Crystal	Symmetry	System	Method	Remark	Result	experiment
trigonal Zn₃Mg₃S₅Se	P3m1	-	r2SCAN meta-GGA	-	lattice constant a 3.937 Å; c-axis lattice parameter 19.36 Å; density ρ 3.249 g/cm^3; average nearest-neighbor distance ⟨dNN⟩ 2.378 Å	-
monoclinic ZnAg₂SiO₄	Pc	-0.5% uniaxial strain along [001]	HSE06 hybrid DFT	-	lattice constant a 5.464 Å; lattice parameter b 5.549 Å; c-axis lattice parameter 8.770 Å; density ρ 5.879 g/cm^3; average nearest-neighbor distance ⟨dNN⟩ 1.853 Å; shortest center-to-vertex distance in the O coordination polyhedron 1.632 Å	ZnAg2SiO4 (Pc): a = 5.42 Å (powder X-ray diffraction, on the paper's own axes)
rhombohedral Sn₄CuPd₂	R3̄m	at 4 GPa	r2SCAN meta-GGA	-	lattice constant a 4.244 Å; c-axis lattice parameter 26.91 Å; density ρ 8.915 g/cm^3; average nearest-neighbor distance ⟨dNN⟩ 2.638 Å; shortest center-to-vertex distance in the Sn coordination polyhedron 2.655 Å; distance from tin to the furthest atom in its first coordination sphere 3.408 Å	-
trigonal PtHf₂S₆	P3̄m1	-1% uniaxial strain along [11-20]	HSE06+D3	-	lattice constant a 3.577 Å; c-axis lattice parameter 17.35 Å; density ρ 6.469 g/cm^3; average nearest-neighbor distance ⟨dNN⟩ 2.471 Å; shortest center-to-vertex distance in the S coordination polyhedron 2.377 Å; distance from sulfur to the furthest atom in its first coordination sphere 2.527 Å	-
trigonal InLuY₂Mg₂	P3̄m1	+1.5% biaxial strain in the (0001) plane	r2SCAN meta-GGA	-	lattice constant a 5.379 Å; c-axis lattice parameter 6.472 Å; density ρ 5.287 g/cm^3; average nearest-neighbor distance ⟨dNN⟩ 3.165 Å; shortest center-to-vertex distance in the Mg coordination polyhedron 3.130 Å; distance from magnesium to the furthest atom in its first coordination sphere 3.820 Å	-
PdSn	Pnma	-	DFT (PBEsol)	-	lattice constant a 6.124 Å; lattice parameter b 3.937 Å; c-axis lattice parameter 6.288 Å; density ρ 9.864 g/cm^3; average nearest-neighbor distance ⟨dNN⟩ 2.658 Å	a = 6.13, b = 3.87, c = 6.32 Å (diffraction, on the paper's own axes)
monoclinic InSc₂N₃	C2/m	-	DFT (PBEsol)	-	lattice constant a 10.61 Å; lattice parameter b 3.207 Å; c-axis lattice parameter 9.102 Å; density ρ 5.872 g/cm^3; average nearest-neighbor distance ⟨dNN⟩ 2.219 Å; cell angle beta (conventional cell) 115.7 deg	-
hexagonal Nb₄Se₃S	P6̄m2	-	r2SCAN meta-GGA	-	lattice constant a 6.828 Å; c-axis lattice parameter 3.456 Å; density ρ 7.623 g/cm^3; average nearest-neighbor distance ⟨dNN⟩ 2.552 Å; shortest center-to-vertex distance in the Se coordination polyhedron 2.641 Å; distance from selenium to the furthest atom in its first coordination sphere 2.702 Å	-
tetragonal GaMnV	I4mm	+1.5% uniaxial strain along [001]	r2SCAN meta-GGA	-	lattice constant a 2.954 Å; c-axis lattice parameter 8.648 Å; density ρ 7.730 g/cm^3; average nearest-neighbor distance ⟨dNN⟩ 2.457 Å; shortest center-to-vertex distance in the Ga coordination polyhedron 2.586 Å; distance from gallium to the furthest atom in its first coordination sphere 2.954 Å	-
tetragonal Zn₂GeTe₄	I4̄2m	-	HSE06 hybrid DFT	-	lattice constant a 6.163 Å; c-axis lattice parameter 11.55 Å; density ρ 5.402 g/cm^3; average nearest-neighbor distance ⟨dNN⟩ 2.618 Å	-
stannite-type SnCdCu₂Te₄	-	-	r2SCAN meta-GGA	-	lattice constant a 6.254 Å; c-axis lattice parameter 12.37 Å; density ρ 5.962 g/cm^3; average nearest-neighbor distance ⟨dNN⟩ 2.644 Å; average bond length from Te to its 4 closest atoms 2.704 Å	a = 6.198, c = 12.256 Å (stannite, 300 K), density 6.1318 g/cm³ (tetragonal, calculated from lattice parameters, X-ray diffraction)
tetragonal NiRuSc₂	P4/mmm	-	r2SCAN meta-GGA	-	lattice constant a 3.205 Å; c-axis lattice parameter 6.235 Å; density ρ 6.474 g/cm^3; average nearest-neighbor distance ⟨dNN⟩ 2.750 Å	-
Sc3AlN4	Pm-3m	at 10 GPa	r2SCAN meta-GGA	-	lattice constant a 4.360 Å; density ρ 4.364 g/cm^3; average nearest-neighbor distance ⟨dNN⟩ 2.180 Å; shortest center-to-vertex distance in the Sc coordination polyhedron 2.180 Å; distance from scandium to the furthest atom in its first coordination sphere 2.180 Å; volumetric change -4.095 %	-
Ba2Rh2Zn	Immm	-	r2SCAN meta-GGA	-	lattice constant a 4.229 Å; lattice parameter b 6.074 Å; c-axis lattice parameter 9.594 Å; density ρ 7.357 g/cm^3; average nearest-neighbor distance ⟨dNN⟩ 2.824 Å	-
trigonal CuNb₂CS₂	P3m1	at 5 GPa	r2SCAN meta-GGA	-	lattice constant a 3.325 Å; c-axis lattice parameter 8.941 Å; density ρ 6.313 g/cm^3; average nearest-neighbor distance ⟨dNN⟩ 2.206 Å; shortest center-to-vertex distance in the C coordination polyhedron 2.211 Å; distance from carbon to the furthest atom in its first coordination sphere 2.230 Å	-
triclinic tantalum diarsenide	P1̄	-	r2SCAN meta-GGA	-	lattice constant a 3.422 Å; lattice parameter b 4.986 Å; c-axis lattice parameter 7.028 Å; density ρ 10.12 g/cm^3; average nearest-neighbor distance ⟨dNN⟩ 2.603 Å; average bond length from As to its 5 closest atoms 2.693 Å	TaAs2 (NbAs2 type, C2/m): density 10.34 g/cm³ (X-ray density, X-ray diffraction)
rhombohedral Al₃Pt₄La	R3̄m	-	r2SCAN meta-GGA	-	lattice constant a 4.270 Å; c-axis lattice parameter 26.91 Å; density ρ 11.72 g/cm^3; average nearest-neighbor distance ⟨dNN⟩ 2.616 Å	-
monoclinic SiSn	Cm	at 6 GPa	r2SCAN meta-GGA	-	lattice constant a 13.68 Å; lattice parameter b 4.095 Å; c-axis lattice parameter 5.867 Å; density ρ 4.908 g/cm^3; average nearest-neighbor distance ⟨dNN⟩ 2.428 Å; shortest center-to-vertex distance in the Sn coordination polyhedron 2.532 Å	-
orthorhombic CuSi	Immm	-	r2SCAN meta-GGA	-	lattice constant a 2.508 Å; lattice parameter b 3.646 Å; c-axis lattice parameter 12.10 Å; density ρ 5.503 g/cm^3; average nearest-neighbor distance ⟨dNN⟩ 2.416 Å; shortest center-to-vertex distance in the Cu coordination polyhedron 2.427 Å	-
zinc-blende AlAs	F-43m	at 6 GPa	DFT (PBEsol)	-	lattice constant a 5.548 Å; density ρ 3.964 g/cm^3; average nearest-neighbor distance ⟨dNN⟩ 2.402 Å; shortest center-to-vertex distance in the As coordination polyhedron 2.402 Å; distance from arsenic to the furthest atom in its first coordination sphere 2.402 Å; volumetric change -6.882 %	AlAs (cubic, F-43m) at ambient pressure: density 3.76 g/cm³ (300 K); AlAs (zincblende, F-43m) at ambient pressure: a = 5.66 Å (291 K)
HfNBr	Pmmn	-	r²SCAN+D3(BJ)	-	lattice constant a 3.559 Å; lattice parameter b 4.100 Å; c-axis lattice parameter 8.673 Å; density ρ 7.148 g/cm^3; average nearest-neighbor distance ⟨dNN⟩ 2.327 Å; average bond length from Br to its 2 closest atoms 2.730 Å	a = 3.561, b = 4.117, c = 8.644 Å (diffraction, on the paper's own axes)
tetragonal TiBaN₂	I4̄2d	at 10 GPa	r2SCAN meta-GGA	-	lattice constant a 5.712 Å; c-axis lattice parameter 7.655 Å; density ρ 5.670 g/cm^3; average nearest-neighbor distance ⟨dNN⟩ 2.091 Å; shortest center-to-vertex distance in the Ti coordination polyhedron 1.892 Å; distance from titanium to the furthest atom in its first coordination sphere 1.892 Å	-
monoclinic Zn₂Cd₃Se₃STe	Cm	+1% uniaxial strain along [010]	HSE06 hybrid DFT	-	lattice constant a 22.15 Å; lattice parameter b 4.268 Å; c-axis lattice parameter 5.912 Å; density ρ 5.328 g/cm^3; average nearest-neighbor distance ⟨dNN⟩ 2.519 Å; shortest center-to-vertex distance in the Cd coordination polyhedron 2.561 Å	-
orthorhombic AlCuMg	Imma	-	r2SCAN meta-GGA	-	lattice constant a 5.123 Å; lattice parameter b 5.202 Å; c-axis lattice parameter 7.006 Å; density ρ 4.085 g/cm^3; average nearest-neighbor distance ⟨dNN⟩ 2.647 Å; shortest center-to-vertex distance in the Al coordination polyhedron 2.530 Å	-
monoclinic AuCsClF₂	C2/m	-	r2SCAN meta-GGA	-	lattice constant a 10.09 Å; lattice parameter b 6.584 Å; c-axis lattice parameter 8.976 Å; density ρ 4.899 g/cm^3; average nearest-neighbor distance ⟨dNN⟩ 2.269 Å; cell angle beta (conventional cell) 113.5 deg	-
perovskite AlTi₃C	-	-	r2SCAN meta-GGA	-	lattice constant a 4.167 Å; density ρ 4.190 g/cm^3; average nearest-neighbor distance ⟨dNN⟩ 2.256 Å	a = 4.15 Å (ordered fcc)
monoclinic fluorine	P2₁/c	-	rVV10	doubtful	lattice constant a 3.650 Å; lattice parameter b 3.152 Å	-
hexagonal ZrSe	P6₃/mmc	-	DFT (PBEsol)	-	lattice constant a 3.475 Å; c-axis lattice parameter 7.370 Å; density ρ 7.332 g/cm^3; average nearest-neighbor distance ⟨dNN⟩ 2.724 Å	-
orthorhombic Ga₄Ca₂Sr	Immm	+1.2% biaxial strain in the (001) plane	r2SCAN meta-GGA	-	lattice constant a 4.299 Å; lattice parameter b 4.680 Å; c-axis lattice parameter 18.49 Å; density ρ 3.988 g/cm^3; average nearest-neighbor distance ⟨dNN⟩ 2.841 Å; strain perpendicular to the (001) plane -0.687 %	-
Bi2Se2Te	C2/m	-	r²SCAN+D3(BJ)	-	lattice constant a 7.335 Å; lattice parameter b 4.234 Å; c-axis lattice parameter 10.24 Å; density ρ 7.564 g/cm^3; average nearest-neighbor distance ⟨dNN⟩ 2.940 Å; average bond length from Se to its 3 closest atoms 2.867 Å	Bi2Se2Te (skippenite, R-3m): density 7.94 g/cm³ (calculated from X-ray cell)
monoclinic ZrHfS₄	C2/m	-4.5% uniaxial strain along [010]	r²SCAN+D3(BJ)	-	lattice constant a 12.22 Å; lattice parameter b 3.484 Å; c-axis lattice parameter 6.370 Å; density ρ 4.939 g/cm^3; average nearest-neighbor distance ⟨dNN⟩ 2.523 Å; shortest center-to-vertex distance in the S coordination polyhedron 2.512 Å	-
rhombohedral AgSr₂O₂Br	R3̄m	-	r2SCAN meta-GGA	-	lattice constant a 4.021 Å; c-axis lattice parameter 29.92 Å; density ρ 4.697 g/cm^3; average nearest-neighbor distance ⟨dNN⟩ 2.365 Å	-